formula	space group	system	method	remark	result	measured
orthorhombic MoPd<sub>3</sub>	Pmmn, no. 59	-	SevenNet-0 (machine-learned potential)	-	min. optical phonon freq. at Γ (imag. as negative) 76.21 cm⁻¹	-
tetragonal Sn<sub>2</sub>PbSi<sub>5</sub>	P-42m, no. 111	on the lattice of Sn2GeSi5	PBEsol	without LO-TO splitting	top zone-centre optical mode 470 cm⁻¹	-
rhombohedral CoCuAl<sub>4</sub>	R-3m, no. 166	-	optB86b-vdW	-	mean atomic volume 15.5 A^3/atom	-
monoclinic Ga<sub>2</sub>S<sub>2</sub>Te	Cc, no. 9	+1.5% uniaxial strain along [100]	B1WC	-	calculated lowest direct bandgap 2.679 eV	-
rhombohedral CuSnS<sub>3</sub>	R-3, no. 148	-0.75% uniaxial strain along [0001]	r²SCAN+D3(BJ)	-	mean atomic volume 20.6 A^3/atom	-
Pb4CGe3	P-4m2	-	PET-OMat-S (machine-learned potential)	-	bulk modulus B<sub>0</sub> 44 GPa	-
triclinic Ba<sub>2</sub>Sr<sub>2</sub>Ti<sub>2</sub>Se<sub>5</sub>S<sub>3</sub>	P1, no. 1	-	MACE-MPA-0 (machine-learned potential)	-	Hill-averaged shear modulus G<sub>H</sub> 12.73 GPa; aggregate Young's modulus Y (VRH) 32.97 GPa; ω<sub>max</sub>(Γ) of the simulation cell 427.6 cm⁻¹; energy relative to the composition-weighted average of BaSrTiS<sub>4</sub> and BaSrTiSe<sub>4</sub> in their P21/m forms -11.63 meV atom⁻¹; Hill-averaged Poisson ratio 0.295; longitudinal sound speed in the polycrystalline material 3.312 km s⁻¹	-
triclinic KCaI<sub>2</sub>Br	P1, no. 1	+2% biaxial strain in the (001) plane	PBEsol	-	ε(0) 6.4	-
YNiSb	P63/mmc	on the lattice of YNiAs	mBEEF	-	calculated E<sub>gap</sub> 0.00 eV	-
orthorhombic Na<sub>2</sub>TlCl<sub>3</sub>	Immm, no. 71	-	r2SCAN	-	heat of formation -1.75 eV/atom	-
CdZnSn2As4	I-4	at 3 GPa	PBEsol	-	min. optical phonon freq. at Γ (imag. as negative) 41.13 cm⁻¹	-
tetragonal Sn<sub>9</sub>Si	I-4, no. 82	-	HSE06	-	heat of formation 0.04 eV/atom	-
triclinic Zr<sub>2</sub>SSe<sub>3</sub>	P-1, no. 2	-	r²SCAN+rVV10	doubtful	electron effective mass m* 0.46 m0	-
Al2O3	R3m	+2.4% biaxial strain in the (10-10) plane	HSE06	-	calculated lowest direct bandgap 5.852 eV; elastic strain energy 11.39 meV atom⁻¹; mean biaxial stress (tension positive) 8.333 GPa	unstrained Al2O3 (hR10, R-3c): band gap = 8.7 eV (ceramic, >99% purity)
monoclinic MgCd<sub>2</sub>Zn<sub>3</sub>Se<sub>6</sub>	Cm, no. 8	-	PBEsol	-	bulk modulus B<sub>0</sub> 56 GPa	-
orthorhombic Ga<sub>2</sub>SSe<sub>2</sub>	Imm2, no. 44	-	PBEsol	-	electron effective mass m* 0.15 m0	-
hexagonal Mg<sub>3</sub>Y<sub>3</sub>Zn<sub>2</sub>Al	P-62m, no. 189	-	r2SCAN	-	average DOS within approximately ±0.2 eV of the Fermi level 0.496 states/eV per atom	-
tetragonal Ti<sub>4</sub>Pt<sub>4</sub>In<sub>2</sub>BiSb	I-4, no. 82	-	PBEsol	without LO-TO splitting	top zone-centre optical mode 258 cm⁻¹	-
rhombohedral titanium monofluoride	R-3m, no. 166	-	r²SCAN+D3(BJ)	-	mean atomic volume 12.9 A^3/atom	-
Ti6InGaN2	Fm-3m	-	optB88-vdW	-	calculated E<sub>gap</sub> 0.00 eV	-
monoclinic Al<sub>4</sub>AsSbBi<sub>2</sub>	P2/m, no. 10	-	r2SCAN	without LO-TO splitting	top zone-centre optical mode 272 cm⁻¹	-
tetragonal Mg<sub>2</sub>ScZrAu<sub>2</sub>Ag<sub>2</sub>	P-4m2, no. 115	-	PET-OMat-S (machine-learned potential)	-	Hill-averaged shear modulus G<sub>H</sub> 26.75 GPa; aggregate Young's modulus Y (VRH) 73.04 GPa; elastic modulus C<sub>11</sub> 137.2 GPa; elastic modulus C<sub>12</sub> 52.35 GPa; elastic modulus C<sub>13</sub> 81.15 GPa; elastic modulus C<sub>33</sub> 109.5 GPa	-
tetragonal NaAuAl<sub>2</sub>Se<sub>4</sub>	I-4, no. 82	-	r2SCAN	-	mass per unit volume 4.853 g/cm3; ⟨d<sub>NN</sub>⟩ 2.475 angstrom; a 6.146 angstrom; cell length c 10.69 angstrom; avg. distance from Na to its 4 NNs 2.778 angstrom; avg. distance from Au to its 4 NNs 2.672 angstrom	-
hexagonal Hf<sub>2</sub>Ti<sub>3</sub>NbN<sub>6</sub>	P-6m2, no. 187	-	PET-OMAD-S (machine-learned potential)	-	heat of formation -1.77 eV/atom	-
Sr2N2Cl	C2/c	-3% biaxial strain in the (001) plane, other dimensions held	PBEsol	-	min. optical phonon freq. at Γ (imag. as negative) 91.80 cm⁻¹	-
Ni3C	R-3c	+2% uniaxial strain along [11-20]	HSEsol	-	average DOS within approximately ±0.2 eV of the Fermi level 0.349 states/eV per atom; elastic strain energy 1.623 meV atom⁻¹; uniaxial stress (+ tensile, − compressive) 3.154 GPa	-
tetragonal zinc tungstate	I4<sub>1</sub>/a, no. 88	-	LDA	-	heat of formation -2.17 eV/atom	ZnWO4 (P2/c): formation enthalpy = -2.126 eV/atom (298 K, Kubaschewski's thermochemical tables)
CaAg2S2	P-3m1	-	TASK	-	directionally averaged hole effective mass (harmonic mean) 0.873 m0	-
monoclinic Y<sub>3</sub>Ag<sub>4</sub>InTe<sub>8</sub>	C2/m, no. 12	-	MACE-MPA-0 (machine-learned potential)	doubtful	heat of formation -0.66 eV/atom	-
orthorhombic V<sub>2</sub>B<sub>3</sub>	Cmcm, no. 63	+3% uniaxial strain along [100], other dimensions held	PET-OMat-S (machine-learned potential)	without LO-TO splitting	top zone-centre optical mode 906 cm⁻¹	-
triclinic VCr<sub>3</sub>Se<sub>5</sub>S	P1, no. 1	-	MACE-MPA-0 (machine-learned potential)	-	isotropic aggregate V<sub>S</sub> 2.696 km s⁻¹; Θ<sub>D</sub> (elastic) 327.2 K	-
orthorhombic CsBaBr<sub>3</sub>	Pnma, no. 62	-	AM05	-	electron effective mass m* 0.36 m0	-